| formula | symmetry | system | expt. | method | calculated smallest direct gap [eV] |
|---|---|---|---|---|---|
| Cd1 S4 Zn3 | - | film with its surfaces parallel to the (11-20) planes, about 8 Å thick (on the ordered crystal's own axes), with O for the outermost S | - | HSE06@PBE | 3.071 |
| Cd2 Hg1 S1 Te2 | Imm2 | - | - | HSE06@PBE | 0.787 |
| Ga3As2Sb | Imm2 | - | - | HSE06@PBE | 0.806 |
| S4 Ti1 Zr1 | P21/m | - | - | PBEsol | 0.419 |
| SnO2 (tin dioxide) | P3221 | - | SnO2 (P42/mnm): band gap 3.5 eV (n-type electrode) | HSE06@PBE | 3.299 |
| 4H-gallium selenide | - | freestanding sheet, 2 layers | GaSe (P63mc): band gap 2.3 eV (film, 3 layers, 77 K, scanning tunnelling spectroscopy) | HSE06 | 2.393 |
| Al1 S1 Se1 Tl1 | R3m | (11-20)-oriented surface, 7.3 Å film | - | r²SCAN | 1.576 |
| As1 In2 P1 | P3m1 | (11-20)-oriented surface, 4.2 Å film | - | PBEsol | 1.826 |
| GaAlS3 | C2/m | - | - | HSE06@PBE | 2.330 |
| alpha-tellurium dioxide | - | (001)-oriented surface, 11.2 Å film | bulk TeO2 (alpha-TeO2 (paratellurite), P41212): smallest direct gap 3.79 eV (powder, diffuse reflectance spectroscopy) | PBEsol | 3.021 |
| Pt3 S2 Se4 | C2/m | freestanding sheet, 2 layers | - | PBE0 | 1.639 |
| AlSe | C2/m | sheet, 2 layers | - | HSE06@PBE | 3.102 |